Calculated properties

compound & symmetry & case & theory & remark & result & measured \\
\hline
TiP2S6 & R3 & neutral Li interstitial, 36-atom cell, from the pure elements & r2SCAN+D3(BJ)-ATM & - & formation energy -2.32 eV & - \\
ordered LaSe$_{0.5}$S$_{0.5}$Te$_{2}$ & - & 2D slab & r2SCAN+SOC & - & density of states within about 0.4 eV of the Fermi level 0.176 states/eV per atom & - \\
CoPt$_{2}$Rh & R-3m, No. 166 & (11-20) face, film thickness 8.1 Å & HSE06 & - & calculated band gap 0.00 eV & - \\
AsHfMo & P-62m, No. 189 & - & PBEsol & - & density of states within about 0.2 eV of the Fermi level 0.382 states/eV per atom; shear modulus (Hill average) 108.1 GPa; Young's modulus (Hill average) 274.9 GPa; elastic constant C11 337.8 GPa; elastic constant C12 146.9 GPa; elastic constant C13 131.9 GPa & - \\
AlCo$_{4}$Nb & F-43m, No. 216 & Cd substituting for Al, 1/4 substitution & r²SCAN & - & substitution energy 1.28 eV & - \\
La8Al2Ge & C2/m & (100) surface, 8.8 Å film & HSE06 & - & density of states within about 0.2 eV of the Fermi level 0.771 states/eV per atom & - \\
Al$_{2}$CS & P-4m2, No. 115 & Zn substituting for Al, 1/16 substitution & PBEsol+D3(BJ) & doubtful: it includes the strain energy of another functional's geometry & substitution energy 2.40 eV & - \\
Cu$_{3}$In & P6$_{3}$/mmc, No. 194 & - & r2SCAN+D3(BJ) & - & density of states within about 0.2 eV of the Fermi level 0.306 states/eV per atom & - \\
In4P2AsSb & Pmm2 & O substituting for P (site 3 of 3), 1 in 8 & r2SCAN+D3(BJ)-ATM & doubtful: the moment doesn't fit the electron count, so bands are partly filled on this k-mesh & net spin moment of the cell 0.556 μB; largest spin moment on one atom 0.025 μB & - \\
CdMg4ZnO6 & Cm & - & LDA & - & calculated band gap 1.73 eV & - \\
IrO$_{4}$Rb$_{4}$ & I4/m, No. 87 & (100) face, film thickness 4.1 Å & r2SCAN+D3(BJ)-ATM & not the ground state & net magnetic moment 0.33 μB/atom & - \\
Y4RhNi3 & Pmm2 & Pt substituting for Ni (site 1 of 3), 1 in 12 & r²SCAN & - & substitution energy -1.96 eV & - \\
CuSiY & P6$_{3}$/mmc, No. 194 & (11-20) face, film thickness 4.1 Å & PBEsol & - & electron affinity 3.77 eV & - \\
Al$_{2}$CoIr$_{2}$NiZr$_{2}$ & P-4m2, No. 115 & - & PBEsol & - & density of states within about 0.4 eV of the Fermi level 0.561 states/eV per atom; spin polarisation near the Fermi level 12.15 %; largest spin moment on one atom 1.047 μB; magnetocrystalline anisotropy (positive for an easy axis) 0.003 meV/atom; magnetocrystalline anisotropy per volume (positive for an easy axis) 0.036 MJ/m³; orbital moment of the most magnetic element 0.022 μB & - \\
AuPd$_{4}$W & Pmmm, No. 47 & (110) face, film thickness 9.1 Å & MS-PBEl & doubtful: it includes the strain energy of another functional's geometry & surface energy 1.58 J/m2 & - \\
C$_{2}$CrTi & P6$_{3}$/mmc, No. 194 & N substituting for C, 1/16 substitution & MACE-MPA-0 (machine-learned potential) & doubtful: it relaxed to a cell whose proportions differ from the given one's by over 8% & substitution energy -1.66 eV & - \\
Sc3IrO & Cmcm & neutral Ir-on-Sc antisite (15-fold site), 30-atom cell & SOGGA & - & density of states within about 0.4 eV of the Fermi level 0.736 states/eV per atom & - \\
La2Zn3InAl4 & P-4m2 & neutral In-on-Zn antisite (4-fold site), 30-atom cell, from the pure elements & PBEsol & - & formation energy 0.19 eV & - \\
CaBe2Ge2-type Pd$_{2}$Sb$_{2}$Sr & - & (100) face, film thickness 13.9 Å & HSE06 & - & work function 4.14 eV & - \\
(11-20) RhLiRb2Br6 surface & No. 164 & 7.3 Å film & PBEsol & - & electron affinity 4.04 eV & - \\
AgTa$_{8}$ & I4/mmm, No. 139 & (100) face, film thickness 9.6 Å & WC & - & density of states within about 0.2 eV of the Fermi level 1.045 states/eV per atom & - \\
Co$_{6}$Hf$_{2}$Si$_{6}$Zr & C2/m, No. 12 & neutral Hf-site vacancy, cell size N$_{atoms}$ = 30 & r²SCAN & - & density of states within about 0.4 eV of the Fermi level 0.454 states/eV per atom & - \\
AgIn$_{5}$Ni$_{2}$Pd$_{2}$ & P3m1, No. 156 & neutral In-site vacancy (site 4 of 5), cell size N$_{atoms}$ = 30 & HSE06 & - & density of states within about 0.4 eV of the Fermi level 0.342 states/eV per atom & - \\
full-Heusler HfNi$_{2}$Sn & Fm-3m, No. 225 & - & r²SCAN & - & lattice constant a 6.227 Å; density 11.40 g/cm³; mean distance to the nearest neighbour 2.696 Å; shortest distance between two atoms 2.696 Å & a = 6.24 Å (diffraction), density 11.35 g/cm³ (AlCu2Mn type, powder, X-ray density) \\
Al4TiGeO10 & Amm2 & neutral O vacancy (next to 3 Al and 1 Ti), 48-atom cell & DD-r2SCANH & - & calculated widest gap near the Fermi level 3.487 eV; calculated gap between filled and empty levels 2.969 eV & - \\
Mo$_{2}$RuV$_{3}$ & P4/mmm, No. 123 & (101) face, film thickness 11.4 Å & HSE06 & - & calculated band gap 0.00 eV & - \\
ordered Hf$_{0.8}$Zr$_{0.2}$S$_{0.2}$Se$_{1.8}$ & P3m1, No. 156 & neutral antisite Zr on the Hf sublattice (site 4 of 4), pure-element reservoirs, 45-atom supercell & rVV10 & - & formation energy -0.11 eV & - \\
TiAl3 & - & (111) film, about 11 Å thick, with Pt for the outermost Al & BEEF-vdW & - & density of states within about 0.2 eV of the Fermi level 0.709 states/eV per atom & - \\
yttrium hexaboride (YB$_{6}$) & Pm-3m, No. 221 & Bi substituting for Y, 1/8 substitution & MS-PBEl & - & density of states within about 0.4 eV of the Fermi level 0.182 states/eV per atom & - \\
KBr2Cl & Cm & - & DD-r2SCANH & - & calculated widest gap near the Fermi level 4.713 eV; calculated gap between filled and empty levels 4.713 eV & - \\
Cs$_{2}$F$_{6}$IrK & Fm-3m, No. 225 & (110) face, film thickness 12.8 Å & WC & doubtful: it includes the strain energy of another functional's geometry & surface energy 0.31 J/m2 & - \\
Sr2Pt2Al3 & C2/m & (001) surface, 6.5 Å film & HSE06 & doubtful & density of states within about 0.2 eV of the Fermi level 0.564 states/eV per atom & - \\